r2SCAN+rVV10 run on ThAlB (space group #194) finished: average volume per atom = 18.2 Å³/atom
r2SCAN+rVV10 run on NaNbBr3Cl5 (space group #1) finished: average volume per atom = 28.1 Å³/atom
r2SCAN+rVV10 run on β-LuAlB4 finished: average volume per atom = 9.7 Å³/atom; vs expt.: volume 9.88 Å³/atom (298 K, diffraction)
r²SCAN run on K3Nb3MoO12 (space group #160) finished: average volume per atom = 13.3 Å³/atom
r²SCAN run on K3Nb2O6 (space group #139) finished: average volume per atom = 15.7 Å³/atom
r2SCAN+rVV10 run on Ge3Br4Cl2 (space group #2) finished: average volume per atom = 29.3 Å³/atom
r²SCAN run on K2PdBr6 (space group Fm-3m) finished: average volume per atom = 30.6 Å³/atom
r²SCAN run on Pd2CuH3 (space group #160) finished: average volume per atom = 8.9 Å³/atom